{"compound": "cubic Yb₄Ir₇As₆", "space_group": "Im-3m", "method": "DFT (r2SCAN)", "E_form [eV atom⁻¹]": -0.83}
{"compound": "Au", "space_group": "Pm-3n", "method": "r2SCAN+rVV10", "E_form [eV atom⁻¹]": 0.14}
{"compound": "orthorhombic ordered In₂Se₂.₅S₀.₅", "space_group": "Imm2", "method": "DFT (r2SCAN)", "E_form [eV atom⁻¹]": -0.69}
{"compound": "orthorhombic Sr₃Hf₂O₇", "space_group": "Ccce", "method": "r2SCAN+rVV10", "E_form [eV atom⁻¹]": -3.59}
{"compound": "TaVO5", "space_group": "Pnma", "method": "r2SCANh", "E_form [eV atom⁻¹]": -2.84}
{"compound": "NiPt", "space_group": "P2/m", "method": "DFT (r2SCAN)", "E_form [eV atom⁻¹]": -0.10, "experiment": "NiPt (P4/mmm): formation enthalpy -0.096 eV/atom (298 K, calorimetry)"}
{"compound": "triclinic Y₇GeW₈O₃₂", "space_group": "P1", "method": "r2SCAN+U", "E_form [eV atom⁻¹]": -2.77}
{"compound": "monoclinic BiHf₁₇Sn₆O₄₈", "space_group": "C2", "method": "DFT (r2SCAN)", "E_form [eV atom⁻¹]": -3.17}
{"compound": "rhombohedral TaCo", "space_group": "R-3m", "method": "DFT (r2SCAN)", "E_form [eV atom⁻¹]": -0.14}
{"compound": "KTa3O8", "space_group": "Cmcm", "method": "r2SCAN+rVV10", "E_form [eV atom⁻¹]": -3.02}
{"compound": "C15b Laves phase CaMgNi₄", "method": "DFT (r2SCAN)", "E_form [eV atom⁻¹]": -0.14}
{"compound": "Pb2BiTe4", "space_group": "R-3m", "method": "r2SCAN+rVV10", "E_form [eV atom⁻¹]": -0.30}
{"compound": "CaY2Se4", "space_group": "I-42d", "method": "r2SCAN+rVV10", "E_form [eV atom⁻¹]": -2.20}
{"compound": "cubic VCu₇P₄", "space_group": "P-43m", "method": "DFT (r2SCAN)", "E_form [eV atom⁻¹]": -0.24}
{"compound": "orthorhombic Sr₃Ni₃GeP₂", "space_group": "Cmc2₁", "method": "DFT (r2SCAN)", "E_form [eV atom⁻¹]": -0.85}
{"compound": "orthorhombic NiSe (nickel selenide)", "space_group": "Cmcm", "method": "DFT (LDA)", "E_form [eV atom⁻¹]": -0.29, "experiment": "NiSe (phase not stated): formation enthalpy -0.319 eV/atom (precipitated)"}
{"compound": "rhombohedral Y₂ThIr₉", "space_group": "R-3m", "method": "DFT (r2SCAN)", "E_form [eV atom⁻¹]": -0.69}
{"compound": "hexagonal ordered Cs₀.₇₅Li₀.₂₅Si", "space_group": "P6₃mc", "method": "DFT (r2SCAN)", "E_form [eV atom⁻¹]": 0.05}
{"compound": "monoclinic Co₂Sn₃Te₃", "space_group": "P2₁/c", "method": "r2SCAN+rVV10", "E_form [eV atom⁻¹]": -0.23}
{"compound": "hexagonal Lu₂Ni₂I", "space_group": "P6₃/mmc", "method": "DFT (r2SCAN)", "E_form [eV atom⁻¹]": -0.67}
{"compound": "monoclinic Pb₂YNbO₆", "space_group": "C2/c", "method": "DFT (r2SCAN)", "E_form [eV atom⁻¹]": -2.52}
{"compound": "Ba4Sm2Cu5NbO14", "space_group": "P4/mbm", "method": "DFT (r2SCAN)", "E_form [eV atom⁻¹]": -2.38}
{"compound": "Fe2VO4(AsO4)", "space_group": "Pmmn", "method": "r2SCAN+U", "E_form [eV atom⁻¹]": -1.80}
{"compound": "Sr4Pb4FeGa3V4O24", "space_group": "P-43m", "method": "hybrid DFT (HSE06)", "E_form [eV atom⁻¹]": -2.11}
{"compound": "tetragonal TiTaC", "space_group": "I4₁md", "method": "DFT (r2SCAN)", "E_form [eV atom⁻¹]": -0.62}
{"compound": "monoclinic K₅NbO₅", "space_group": "C2/c", "method": "DFT (r2SCAN)", "E_form [eV atom⁻¹]": -2.09}
{"compound": "orthorhombic SrPb₆Cu₂S₈", "space_group": "C222", "method": "DFT (r2SCAN)", "E_form [eV atom⁻¹]": -0.76}
{"compound": "hexagonal Ti₂W₂AlC₃", "space_group": "P6₃/mmc", "method": "DFT (PBEsol)", "E_form [eV atom⁻¹]": -0.57}
{"compound": "LiPbGaF6", "space_group": "P-31c", "method": "PBE0", "E_form [eV atom⁻¹]": -2.78}
{"compound": "monoclinic TlAlS₂", "space_group": "C2/c", "method": "r2SCAN+rVV10", "E_form [eV atom⁻¹]": -1.04}
{"compound": "triclinic Rb₁₂AuU₅Br₃₆", "space_group": "P-1", "method": "r2SCAN+U", "E_form [eV atom⁻¹]": -1.71}
{"compound": "orthorhombic LaTiO₂N (lanthanum titanium oxynitride)", "space_group": "P2₁2₁2₁", "method": "HSE06+D3", "E_form [eV atom⁻¹]": -2.95}